Simulation summary

According to r2SCAN+U, a substitutionally disordered alloy of Fe0.75Al0.25F3 [R-3c] has a volume of 12.2 Å³ per atom.
At the r2SCAN level, a substitutionally disordered alloy of Cu1.5Au0.5O [Pn-3m] shows a volume of 13.9 Å³ per atom.
According to r2SCAN, RuB2 [Pmmn] has a volume of 9.0 Å³ per atom. As measured, it has a volume of 8.97 Å³/atom (diffraction).
According to r2SCAN, a substitutionally disordered alloy of Zn0.75Sn0.25O [P6_3mc] (remark: The cell didn't keep the structure that is given, since its atoms moved up to 1.8 Å from their sites, so its values are those of a distorted form) has a volume of 13.1 Å³ per atom.
According to r2SCAN+rVV10, a substitutionally disordered alloy of Ge0.733Hg0.267Te [R3m] has a volume of 27.2 Å³ per atom.
According to r2SCAN, a substitutionally disordered alloy of Nb0.5Au0.5 [Im-3m] (remark: The cell didn't keep the structure that is given, since its atoms lie 0.33 Å (rms) from their sites and it was strained by 9%, so its values are those of a distorted form) has a volume of 17.7 Å³ per atom.
At the r2SCAN+rVV10 level, Ba2BiInS5 [Cmc21] shows a volume of 27.2 Å³ per atom. Measurements on Ba2BiInS5 (Cmc21) find a volume of 27.36 Å³/atom (293 K, diffraction).
According to r2SCAN, a substitutionally disordered alloy of ZnGe0.75Si0.25P2 [I-42d] has a volume of 19.6 Å³ per atom.
According to r2SCAN+rVV10, MgHgCd2Se4 [I-42m] has a volume of 27.9 Å³ per atom.
According to r2SCAN+U+rVV10, CoSnBr6 [C2/c] has a volume of 28.8 Å³ per atom.
According to r2SCAN+U, MgV6O15 [Cm] has a volume of 12.2 Å³ per atom.
At the r2SCAN+rVV10 level, Sn3O4 (tritin tetroxide) [P2_1/c] shows a volume of 16.1 Å³ per atom.